* MnP-type PdGe: r²SCAN magnetic moment 0.00 μB per atom
* HgAlS2 (Pbam): r²SCAN+rVV10 static dielectric constant 13.0
* α-MnTe: HSE volume 25.0 Å³ per atom; vs measured: volume 25.20 Å³/atom (diffraction)
* ScHf2P (Pnma): r²SCAN magnetic moment 0.00 μB per atom